r2SCAN gives the (100) surface of Ga2AlP3 (I-4m2) (7.7 Å film) an ionization energy of 5.78 eV. PET-OMAD-S (machine-learned potential) gives In<sub>4</sub>AlAsP<sub>3</sub>Sb (P1) a volume of 26.3 A^3/atom. PBEsol predicts that AuAlO2 (R-3m) has a volume of 11.1 A^3/atom. LDA gives a (001)-oriented HfZr<sub>2</sub>N<sub>3</sub> surface (I4/mmm) (13.7 Å thick) an electron work function of 2.57 eV. PBEsol gives PdSn<sub>4</sub> (Ccce) a DOS within ~0.2 eV of E<sub>F</sub> of 0.332 states/eV per atom. PBEsol gives a (010)-oriented arsenopyrite-type FeSbS surface (11.7 Å thick) (remark: doubtful) an ionization energy of 4.80 eV. PBE predicts that a (010)-oriented MnRuP<sub>2</sub> surface (Pmc2<sub>1</sub>) (6.1 Å thick) has an electron work function of 4.24 eV. PBEsol gives a (111) surface slab of Fe<sub>3</sub>Ni (thickness ~8 Å, Pt replacing the outermost Fe atoms) an electron work function of 5.37 eV. HSE06@PBE gives the (110) surface of zinc-blende SiGe (F-43m) (15.7 Å film, hydrogen-capped) an ionization energy of 4.74 eV. r2SCAN predicts that the (11-20) surface of In2GaAl2As5 (R3m) (4.1 Å film) has an average nearest-neighbor distance ⟨d<sub>NN</sub>⟩ of 2.452 Å, a z<sub>max</sub> − z<sub>min</sub> of the slab's atomic positions of 2.897 Å and a minimum interatomic distance of 2.382 Å. rev-vdW-DF2 gives a free-standing 2D crystal of GeSb<sub>2</sub>Te<sub>4</sub> (GST-124) (R3m) (layer number N = 1) (remark: doubtful) a conduction band minimum below the vacuum level of 4.94 eV. PBE+D3(BJ) predicts that a Te<sub>As</sub> center in Al<sub>2</sub>PAs (P3m1) (1-in-9 replacement) (remark: doubtful: it includes the strain energy of another functional's geometry) has a substitution energy E<sub>sub</sub> of 1.29 eV. r2SCAN gives a sheet of 3R-MoS2 (R3m) (2 layers) a calculated E<sub>g</sub> of 1.26 eV. PET-OMat-S (machine-learned potential) predicts that AgInTe<sub>2</sub> (silver indium ditelluride) (R3m) has a volume of 35.3 A^3/atom. Experimentally, AgInTe2 (I-42d) has a volume of 33.02 Å³/atom (diffraction). PBE predicts that K (Im-3m) has an a of 5.237 Å, a mass density of 0.904 g cm⁻³, an average nearest-neighbor distance ⟨d<sub>NN</sub>⟩ of 4.536 Å and a minimum interatomic distance of 4.536 Å. In the lab, it shows a = 5.321 Å (cI2, 298 K) and a density of 862 kg/m³ (cubic, 298 K). rev-vdW-DF2 gives a free-standing 2D crystal of CrSiTe<sub>3</sub> (chromium silicon tritelluride) (R-3) (layer count 2) an average nearest-neighbor distance ⟨d<sub>NN</sub>⟩ of 2.538 Å, a thickness t measured between outermost atomic centres of 10.29 Å and a mean interlayer distance of 6.845 Å. WC gives a (100)-oriented TiNbO<sub>4</sub> surface (I-4m2) (7.9 Å thick) (remark: doubtful) a DOS within ~0.2 eV of E<sub>F</sub> of 0.278 states/eV per atom. PBEsol gives a neutral Al<sub>i</sub> center in wurtzite aluminium nitride (P6<sub>3</sub>mc) (36-atom host supercell) (remark: doubtful: the moment doesn't fit the electron count, so bands are partly filled on this k-mesh) a total spin moment m<sub>s</sub> of the cell of 0.671 μ_B and a largest single-site spin moment (m<sub>max</sub>) of 0.043 μ_B. PBE gives a neutral Sn<sub>Si</sub> center in Sn<sub>2</sub>SiGe<sub>3</sub> (P3m1) (24-atom host supercell) a DOS within ~0.4 eV of E<sub>F</sub> of 0.075 states/eV per atom. PBE predicts that a (010)-oriented TiMo surface (Cmmm) (14.0 Å thick) has a DOS within ~0.2 eV of E<sub>F</sub> of 1.242 states/eV per atom. PBE gives a neutral Si vacancy in Ge5Si (Cm) (30-atom cell) an avg. 1NN radial relaxation around the defect (+ outward, − inward) of -0.281 Å and a largest displacement magnitude among host-lattice atoms of 0.311 Å. PBE gives a neutral V<sub>As</sub> center in ZnSnAsSb (R3m) (28-atom cell, chemical potentials of the pure elements) (remark: doubtful: it includes the strain energy of another functional's geometry) an E<sub>f</sub> of 1.18 eV. PBE gives the (110) surface plane of NbP (niobium monophosphide) (I4<sub>1</sub>md) (5.9 Å thick) an electron work function of 3.89 eV. LDA gives a free-standing 2D crystal of AsN (arsenic mononitride) (Cmc2<sub>1</sub>) (layer number N = 1) a conduction band minimum below the vacuum level of 3.37 eV. PBE predicts that a neutral V<sub>C</sub> center in HfNbCN (P3m1) (36-atom host supercell) has a DOS within ~0.4 eV of E<sub>F</sub> of 0.284 states/eV per atom. LDA predicts that PbHgS<sub>2</sub> (R3m) (remark: doubtful: it includes the strain energy of another functional's geometry) has an E<sub>form</sub> of -0.31 eV per atom. PBE predicts that a Cu<sub>Cd</sub> center (next to 4 S) in HgCd<sub>2</sub>S<sub>2</sub>Se (P3m1) (1-in-8 replacement) (remark: doubtful: the moment doesn't fit the electron count, so bands are partly filled on this k-mesh) has a total spin moment m<sub>s</sub> of the cell of 0.552 μ_B and a largest single-site spin moment (m<sub>max</sub>) of 0.189 μ_B. r2SCAN+D3(BJ)-ATM gives zinc blende gallium(III) antimonide a calculated max. energy gap near E<sub>F</sub> of 0.512 eV and a calculated HOMO-LUMO energy gap ΔE<sub>HL</sub> of 0.512 eV. Measurements on it find a band gap of 0.67 eV (298 K). PBE+D3(BJ) predicts that a N<sub>O</sub> center (site 4 of 4) in GeC<sub>3</sub>O<sub>8</sub> (C2) (x_N = 12.5%) has a total spin moment m<sub>s</sub> of the cell of 1 μ_B and a largest single-site spin moment (m<sub>max</sub>) of 0.936 μ_B. PBEsol gives TaNbO5 (Pmn21) a mixing energy relative to Ta<sub>2</sub>O<sub>5</sub> and Nb<sub>2</sub>O<sub>5</sub> in the Pmmn structure of 1.029 meV per atom. PET-OMat-S+D3(BJ) (machine-learned potential) predicts that Si<sub>2</sub>AsP (Cm) (remark: without LO-TO splitting) has a highest phonon wavenumber at q = 0 (without LO–TO splitting) of 531 cm⁻¹. PBEsol predicts that Cd<sub>2</sub>ZnTe<sub>3</sub> (Imm2) has an E<sub>form</sub> of -0.38 eV per atom.